A neutral vacancy on the Au sublattice (next to 4 Al, 6 Au, 1 Mg and 3 Sc) in MgScAu4Al2 (space group R-3m, rhombohedral) (32-atom host supercell) was studied in DFT-PBEsol, where its density of states within about 0.4 eV of the Fermi energy equals 0.376 states/eV per atom. the NpNi2Ge2(100) surface (space group I4/mmm, tetragonal) (film 6.0 angstroms in thickness) was studied in rVV10 (remark: not the ground state), where its vacuum work function equals 4.2 eV. zinc-blende MnTe was studied in DFT-r2SCAN, where its B_0 equals 43 GPa. When MnTe (F-43m) is measured, the bulk modulus is 37 GPa (film, from Brillouin-scattering elastic constants). the HgPbO3(11-20) surface (space group R-3, rhombohedral) (film 8.7 angstroms in thickness) was studied in SCAN (remark: doubtful: it includes the strain energy of another functional's geometry), where its E_surf equals 0.9 J m-2. Within DFT-PBEsol, the Ag2SnSTe2(100) surface (space group Cmc21, orthorhombic) (film 19.9 angstroms in thickness) is found to have an E_vac − E_CBM of 4.7 eV. Within r²SCAN+rVV10, a freestanding sheet of Ge2SSe (space group P21/c, monoclinic) (1 layer thick) (remark: doubtful: it relaxed to a cell whose proportions differ from the given one's by over 8%) is found to have a calculated energy band gap of 1.9 eV. Experiment gives bulk Ge2SSe (alloy, Pnma) a band gap of 1.28 eV (optical absorption). the Y4Ge2N(001) surface (space group I4/mmm, tetragonal) (film 15.1 angstroms in thickness) was studied in r²SCAN+rVV10, where its calculated energy band gap equals 0.0 eV. Within DFT-PBEsol, the (100) surface of Cs2TlSb (space group Imm2) (11.5 Å film) is found to have an E_surf of 0.3 J m-2. Within DFT-r2SCAN, a vanadium-for-Ti substitution in L12 TiPd3 (substitution level 1/8) (remark: doubtful) is found to have a density of states within about 0.4 eV of the Fermi energy of 0.327 states/eV per atom and a net magnetic moment of the simulation cell (spin only) of 2.02 μ_B. Within r²SCAN+D3(BJ), the V3C(100) surface (space group Pmmn, orthorhombic) (film 8.3 angstroms in thickness) is found to have a density of states within about 0.2 eV of the Fermi energy of 0.675 states/eV per atom, a spin polarization near the Fermi level of -16.79 % and a largest single-site spin moment (m_max) of 1.306 μ_B. A Ta-for-Pb substitution in altaite (PbTe) (substitution level 1/16) was studied in DFT-r2SCAN (remark: doubtful), where its substitution energy E_sub equals 3.0 eV. Within DFT-r2SCAN, a neutral vacancy on the Mg sublattice in RbMgCl3 (space group P63/mmc, hexagonal) (40-atom host supercell) is found to have a net magnetic moment of the simulation cell (spin only) of 1.901 μ_B and a largest single-site spin moment (m_max) of 0.272 μ_B. Within PET-OMAD-S+D3(BJ) (machine-learned potential), a Pb-for-Au substitution in fischesserite Ag3AuSe2 (substitution level 1/4) is found to have a substitution energy E_sub of 0.6 eV. Within DFT-r2SCAN, a Si-for-B substitution (site 3 of 5) in AlB5N6 (space group P3m1, trigonal) (20% Si doping) is found to have a unit-cell parameter a of 2.693 Å, a c of 13.70 Å, a mean dopant–neighbour distance over the 4 closest atoms of 1.792 Å and a volumetric strain based on volume per atom of 8.019 %. Within DFT-HSE06, a Li-for-Si substitution in hexagonal TaSi2 (16.7% Li doping) is found to have a density of states within about 0.4 eV of the Fermi energy of 0.385 states/eV per atom. the In5P3As2(100) surface (space group C2, monoclinic) (film 14.1 angstroms in thickness) was studied in DFT-PBEsol, where its E_surf equals 0.8 J m-2. Within DFT-r2SCAN, a neutral Zr-on-Hf antisite in Al4Hf2ZrC6 (space group R-3m) (52-atom cell) is found to have a mean outward relaxation of the nearest neighbours around the defect of 0.014 Å and a maximum host-atom displacement of 0.014 Å. A neutral Tl vacancy in Tl2Au4S3 (space group Pmmn) (36-atom cell) was studied in PBE0, where its calculated highest occupied to lowest unoccupied eigenvalue gap equals 0.000 eV. Within DFT-HSE06, W4Cr9 (space group R-3m) is found to have a density of states within about 0.4 eV of the Fermi energy of 0.678 states/eV per atom. K2NaCrH6 (space group Fm-3m, cubic) was studied in MACE-MPA-0+D3(BJ) (machine-learned potential), where its frequency of the lowest Γ-point optical mode (negative values denote imaginary frequencies) equals 131.6 cm⁻¹. Within DFT-r2SCAN, Bi substituting for Mn in CsLaMnCl6 (space group P312) (1 in 6) is found to have a net magnetic moment of the simulation cell (spin only) of 26 μ_B and a largest single-site spin moment (m_max) of 4.581 μ_B. Within r²SCAN+rVV10, the Si3C(001) surface (space group Cmcm, orthorhombic) (film 8.3 angstroms in thickness) (remark: doubtful: it includes the strain energy of another functional's geometry) is found to have an E_surf of 1.8 J m-2. A neutral N vacancy (site 6 of 8) in ScInAl6N8 (space group P3m1) (64-atom cell) was studied in DFT-PBEsol, where its calculated maximum gap around the Fermi energy equals 1.466 eV and its calculated highest occupied to lowest unoccupied eigenvalue gap equals 0.000 eV. A Se-for-P substitution (site 1 of 6) in InAlP2 (space group Pm, monoclinic) (substitution level 1/12) was studied in vdW-DF3-opt1, where its substitution energy E_sub equals 0.4 eV. A sheet of InSbSe3 (space group Cmc21) (1 layer) was studied in rVV10, where its E_vac − E_CBM equals 5.1 eV. Within r²SCAN+SOC, the NbW3Mo6(010) surface (space group P21/m, monoclinic) (film 8.9 angstroms in thickness) (remark: doubtful: it includes the strain energy of another functional's geometry) is found to have an E_surf of 3.1 J m-2. Within MACE-MPA-0 (machine-learned potential), SrEuAu2Zn4Ge2 (space group Amm2, orthorhombic) is found to have a polycrystalline transverse sound velocity of 1.721 km/s and an elastic-constant Debye temperature T_D of 208.6 K. SrSbAsO6 (space group P312, trigonal) was studied in DFT-PBEsol, where its calculated E_g^dir equals 3.356 eV. Ca2ZnCdAsP (space group Pm, monoclinic) was studied in PBEsol+D3 (remark: doubtful: it includes the strain energy of another functional's geometry), where its mixing energy relative to Ca2ZnCdP2 and Ca2ZnCdAs2 in the P2/m structure equals 3.582 meV atom⁻¹. Within r²SCAN+rVV10, Mg2SnSiP4 (space group I-4, tetragonal) is found to have an enthalpy of formation of -0.5 eV atom⁻¹. the 4H hexagonal Ag(10-11) surface (film 6.6 angstroms in thickness) was studied in r²SCAN+D3(BJ), where its density of states within about 0.2 eV of the Fermi energy equals 0.317 states/eV per atom. Within HISS, a Sb-for-Mo substitution in CaMoO3 (space group Pnma, orthorhombic) (substitution level 1/8) is found to have a density of states within about 0.4 eV of the Fermi energy of 0.078 states/eV per atom.